Simulation summary

Crystal & Space group & Case & Method & Result & experimental value \\
\hline
monoclinic MgZn$_2$O$_3$ & Cm & (001)-plane biaxial strain: +1% & DFT-LDA & calculated min. direct gap 1.483 eV & MgZn2O3 (alloy, P63mc): band gap 3.99 eV (film, optical transmission) \\
trigonal ordered MoS$_{1.5}$Se$_{0.5}$ & P3m1 & ε_[1$\bar{1}$00] = -1%, uniaxial & rev-vdW-DF2 & calculated min. direct gap 1.376 eV & - \\
trigonal Ca$_3$SiSe & P3m1 & - & hybrid DFT (HSE06) & calculated VBM–CBM gap 1.47 eV & - \\
rhombohedral RuIrSi$_4$ & R$\bar{3}$m & - & DFT (PBEsol) & unit-cell parameter a 3.828 Å; c 21.22 Å; mass density 7.505 g/cm³; average nearest-neighbor distance ⟨d$_{NN}$⟩ 2.453 Å & - \\